| Formula | Space group | System | Method | Remark | Result | expt. |
|---|---|---|---|---|---|---|
| TaNO | C2/m | - | DFT-LDA | - | calculated Eg^dir 2.376 eV | smallest direct gap 2.59 eV (powder, optical) |
| GaSe | Pnnm | - | DD-RSH-CAM | - | calculated Eg^dir 2.575 eV | GaSe (phase not stated): smallest direct gap 2.13 eV (single crystal, 10 K, direct, at zone centre, n=1 exciton energy plus binding energy, excitonic reflection spectrum) |
| In2GaF5 | I4mm | +2% uniaxial strain along [110], other dimensions held | DD-RSH-CAM | - | calculated Eg^dir 4.834 eV | - |
| BaHSI | P63mc | - | HSE06 hybrid DFT | - | calculated Eg^dir 5.028 eV; Hill-averaged shear modulus GH 6.61 GPa; polycrystalline Young's modulus (Hill) 17.62 GPa; elastic stiffness coefficient c11 28.65 GPa; elastic stiffness coefficient c12 17.99 GPa; elastic stiffness coefficient c13 10.86 GPa | - |
| CdIn4P4S | R3m | - | B1WC | - | calculated Eg^dir 1.258 eV | - |
| Cu2GeS3TeZn | Cm | +4.5% shear strain between [001] and [010] | HSE06 hybrid DFT | - | calculated Eg^dir 1.201 eV; energy difference ΔE with respect to the unstrained lattice 4.827 meV/atom; σ_shear 1.649 GPa | - |
| ordered LiCl0.75Br0.25 | Pm-3m | - | DSH+SOC | - | calculated Eg^dir 8.919 eV | - |
| double perovskite GeLa2MgO6 | - | at 15 GPa | DFT (PBEsol) | - | calculated Eg^dir 4.460 eV | - |
| InPtTa | F-43m | - | DD-r2SCANH | - | calculated Eg^dir 1.431 eV | - |
| Ge2HfO8Zr | I-4m2 | -0.8% biaxial strain in the (100) plane | HSE06 hybrid DFT | - | calculated Eg^dir 6.430 eV | - |
| CaO6SeSi | P312 | on the lattice of CaGeSeO6 | HISS+SOC | - | calculated Eg^dir 6.428 eV | - |
| AsCd4CsP2 | P4/mmm | - | DFT (PBEsol) | - | calculated Eg^dir 0.427 eV | - |
| Cd5HgS2Te4 | P3m1 | - | B1WC | - | calculated Eg^dir 0.764 eV | - |
| AlIrLi2O4 | P2/m | +2% biaxial strain in the (100) plane | DSH | - | calculated Eg^dir 5.138 eV | - |
| BaO10Si2Sr5 | Fmm2 | -3.6% biaxial strain in the (001) plane, other dimensions held | HSE06 hybrid DFT | - | calculated Eg^dir 5.453 eV | - |
| As3Ga3In2P2 | Imm2 | -2% biaxial strain in the (001) plane | HSE06 hybrid DFT | - | calculated Eg^dir 1.175 eV; energy difference ΔE with respect to the unstrained lattice 6.999 meV/atom; mean in-plane stress σ∥ (positive = tensile) -2.396 GPa | - |
| H4IN | Imm2 | on the lattice of NH4At | HSE06 hybrid DFT | doubtful: the pseudopotential, basis or grid may have caused an error | calculated Eg^dir 7.957 eV | - |
| SiC | I212121 | at 10 GPa | HSE06 hybrid DFT | doubtful: the k-points may have missed a band edge, or a crossing of bands | calculated Eg^dir 0.166 eV | SiC (cubic, F-43m) at ambient pressure: smallest direct gap 6.0 eV (300 K) |
| O6PbSr2Ti | C2/m | - | DFT (PBEsol) | - | calculated Eg^dir 1.641 eV | - |
| CdZn3Te4 | P-4m2 | +1.6% biaxial strain in the (001) plane, other dimensions held | HSE06 hybrid DFT | - | calculated Eg^dir 1.854 eV | - |
| zinc-blende BeSe | F-43m | - | DD-r2SCANH | - | calculated Eg^dir 5.954 eV | smallest direct gap 5.5 eV (zincblende, direct gap at zone centre) |
| Cs2HfNa2SSe3 | P1 | - | rev-vdW-DF2 | - | calculated Eg^dir 2.672 eV | - |
| Pb4SSe2Te | P4/mmm | +1% biaxial strain in the (001) plane, other dimensions held | ωB97X | - | calculated Eg^dir 4.326 eV | - |
| MgZnSe2 | P-4m2 | +2.25% biaxial strain in the (001) plane | mBJ | - | calculated Eg^dir 3.082 eV | - |
| ScAgS2 | P-421m | - | HSE06 hybrid DFT | - | calculated Eg^dir 1.709 eV | - |
| YAgS2 | P-421m | on the lattice of YAgSe2 | DFT-LDA | - | calculated Eg^dir 1.076 eV | - |
| AlAs3In4Sb2 | Imm2 | - | HISS | - | calculated Eg^dir 0.826 eV; hole effective mass (harmonic mean over directions) 0.127 m_e | - |
| AlLiPtTi | F-43m | on the lattice of LiTiPtIn | HSE06 hybrid DFT | - | calculated Eg^dir 1.947 eV | - |
| Sb2Se2Te | R-3m | -3% uniaxial strain along [11-20], other dimensions held | r2SCAN meta-GGA | - | calculated Eg^dir 0.424 eV | - |
| ordered CaS0.2Se0.8 | Immm | - | r2SCAN meta-GGA | - | calculated Eg^dir 2.801 eV | - |
| AgF2Na | P2_1/m | - | DD-RSH-CAM | - | calculated Eg^dir 6.118 eV | - |
| K2Cd2OSe2 | C2/m | +1.5% biaxial strain in the (010) plane | evGW@r2SCAN | - | calculated Eg^dir 2.833 eV | - |